cooperite (PtS) was studied in vdW-DF3-opt1, where its volume equals 18.5 Å³ per atom. In experiments on it, the volume is 18.36 Å³/atom (diffraction).
trigonal ZrTi<sub>2</sub>Se<sub>6</sub> (P-3m1, trigonal) was studied in rVV10, where its volume equals 23.6 Å³ per atom.
rhombohedral KScS<sub>2</sub> (R-3m, rhombohedral) was studied in SOGGA, where its volume equals 22.1 Å³ per atom. As measured, it has a volume of 22.76 Å³/atom (292 K, diffraction).
CoPdGe2Si2 (R-3m) was studied in DFT-HSE06, where its volume equals 15.0 Å³ per atom.
Within PET-OMAD-S (machine-learned potential), zinc-blende CoN (-3% uniaxial strain along [110]) is found to have a volume of 9.2 Å³ per atom.
monoclinic Y<sub>2</sub>TeSeF<sub>2</sub> (C2/m, monoclinic) (+1% biaxial strain in the (010) plane) was studied in DFT-PBEsol, where its volume equals 22.4 Å³ per atom.
Within PET-MAD-S 1.6 (machine-learned potential), MgAg2 (C2/c) is found to have a volume of 17.8 Å³ per atom.
Within DFT-r2SCAN, TaNbV4 (F-43m) is found to have a volume of 15.0 Å³ per atom.
Within rVV10, tetragonal BaZrO<sub>3</sub> (I4/mcm, tetragonal) is found to have a volume of 15.2 Å³ per atom. In the lab, BaZrO3 (Pm-3m) shows a volume of 14.73 Å³/atom (diffraction).
tetragonal MoCuAl<sub>4</sub> (P4/mmm, tetragonal) was studied in EAM (force field) (remark: doubtful: it relaxed to a cell whose proportions differ from the given one's by over 8%), where its volume equals 19.0 Å³ per atom.
tetragonal RbMgH<sub>2</sub>F (P4/mmm, tetragonal) (+2.25% uniaxial strain along [110]) was studied in PET-OMAD-S (machine-learned potential), where its volume equals 13.7 Å³ per atom.
orthorhombic BaPb<sub>2</sub>S<sub>3</sub> (Immm, orthorhombic) was studied in DFT-r2SCAN, where its volume equals 28.8 Å³ per atom.
SrCuH3 (Cmc21) (at 10 GPa) was studied in PET-OMAD-S (machine-learned potential), where its volume equals 10.0 Å³ per atom.
Within DFT-HSE06, Al4N3As (R-3m) is found to have a volume of 10.7 Å³ per atom.
Within r2SCAN+rVV10, orthorhombic LaYCo (Immm, orthorhombic) is found to have a volume of 25.5 Å³ per atom.
tetragonal AuBiO<sub>4</sub> (I-4, tetragonal) was studied in DFT-PBEsol, where its volume equals 15.9 Å³ per atom.
tetragonal Sc<sub>3</sub>Ni<sub>2</sub>Zn (P4/mmm, tetragonal) (-1.2% biaxial strain in the (100) plane) was studied in DFT-r2SCAN, where its volume equals 16.3 Å³ per atom.
Within DFT-PBEsol, rhombohedral SrAlGaB<sub>2</sub>O<sub>7</sub> (R3, rhombohedral) (-1.5% biaxial strain in the (0001) plane) is found to have a volume of 14.0 Å³ per atom.
orthorhombic Sr<sub>2</sub>Ni<sub>4</sub>Si<sub>3</sub>Ge (Amm2, orthorhombic) was studied in DFT-PBEsol, where its volume equals 16.4 Å³ per atom.
Within vdW-DF2, Mg2Cd3SSe4 (R3m) (-0.75% biaxial strain in the (0001) plane) is found to have a volume of 29.2 Å³ per atom.
NbRh3Cd2 (P4/mmm) was studied in DFT-HSE06, where its volume equals 16.2 Å³ per atom.
Within DFT-r2SCAN, cubic NbRhNi<sub>4</sub> (F-43m, cubic) is found to have a volume of 12.0 Å³ per atom.
tetragonal TiZrSn<sub>2</sub>P<sub>2</sub> (P4mm, tetragonal) was studied in DFT-PBEsol, where its volume equals 19.3 Å³ per atom.
tetragonal Ba<sub>3</sub>PtO<sub>4</sub> (I4/mmm, tetragonal) (-0.5% biaxial strain in the (001) plane) was studied in DFT-HSE06, where its volume equals 18.0 Å³ per atom.